Calculated properties

formula, symmetry, system, theory, remark, heat of formation [eV/atom], observed
LiLaSb2O7, #119, -, r2SCAN, -, -2.14, -
MnCoNi4Al4, #99, -, LDA, doubtful: it includes the strain energy of another functional's geometry, -0.52, -
LaTiSO6, P312, -, MACE-MPA-0 (machine-learned potential), -, -2.38, -
HfSi7C8, #156, -, MACE-MPA-0 (machine-learned potential), -, -0.17, -
IrCo2PdSi4, #6, -, PBEsol, -, -0.66, -
W3ReS4Se4, #156, -, PET-OMAD-S (machine-learned potential), doubtful: it includes the strain energy of another functional's geometry, -0.61, -
Ta3PbS6, P63/mcm, -, r²SCAN+rVV10, doubtful: it includes the strain energy of another functional's geometry, -1.23, -
ordered ZnSe0.8Te0.2, #119, -, PET-OMAD-S (machine-learned potential), -, -0.61, -
GdAgAl3, #107, -, MACE-MPA-0 (machine-learned potential), -, -0.37, -
GeSn2S2Se4, #156, -, rev-vdW-DF2, -, -0.31, -
ScSbSeTe2, -, free-standing 2D crystal, PBE, -, -0.74, -
MgZnSe2, P3m1, -, r2SCAN, doubtful: it includes the strain energy of another functional's geometry, -1.13, -
ZrNbSi2O8, P1, -, PBEsol, doubtful: it includes the strain energy of another functional's geometry, -2.74, -
Sr2ZrTiO6, I4/m, -, PBEsol, -, -3.33, -
ordered In0.5Ga0.5S0.25Se0.75, #156, -, optB88-vdW, -, -0.60, -
ordered Sc0.5Ga0.5N, #123, -, TPSS, doubtful: it includes the strain energy of another functional's geometry, -0.97, -
silica, #179, -, SevenNet-l3i5 (machine-learned potential), -, -2.79, "SiO2 (low quartz (α-quartz), P3121): formation enthalpy = -910.9 kJ/mol (298 K)"
ordered Mg0.2Cd0.8O, #119, -, PBEsol, -, -1.34, -
tetragonal perovskite potassium niobate, -, -, optB88-vdW, -, -2.89, "KNbO3 (orthorhombic perovskite, Amm2): formation enthalpy = -1336 kJ/mol, or -2.769 eV/atom (powder, 298 K, oxide melt solution calorimetry with thermochemical cycle)"
Y2TlP3, #187, -, WC, doubtful: it includes the strain energy of another functional's geometry, -0.81, -
ordered Hg0.5Zn0.5S0.75Se0.25, #156, -, LDA, -, -0.52, -
ordered Ge0.75Sn0.25, #156, -, LDA, -, 0.05, -
indium antimonide, #71, -, PBEsol, -, -0.02, "InSb (F-43m): formation enthalpy = -30.5 kJ/mol, or -0.158 eV/atom (298.15 K)"
Zr3AlC2 MAX phase, -, -, PET-OMat-S (machine-learned potential), -, -0.80, -
AuGaF4, #65, -, PBE+D3(BJ), -, -1.71, -
TiAuAg2, P4/mmm, -, PBEsol, -, -0.01, -
In2GaN2Sb, #156, -, LAK, doubtful: it includes the strain energy of another functional's geometry, -0.06, -
PbCaZrHfO6, #216, -, r2SCAN, doubtful: it includes the strain energy of another functional's geometry, -3.14, -
TaSi2CGe2, #156, -, RPBE, doubtful: it includes the strain energy of another functional's geometry, 0.37, -
Ti4O7Te, #25, -, r2SCAN, doubtful: it includes the strain energy of another functional's geometry, -2.94, -
Sc3Mn3Sn2, #187, -, MACE-MPA-0 (machine-learned potential), -, -0.11, -
NiSi, Pmmn, -, r2SCAN, -, -0.41, NiSi (Pnma): formation enthalpy = -20.6 kcal/mol (298 K)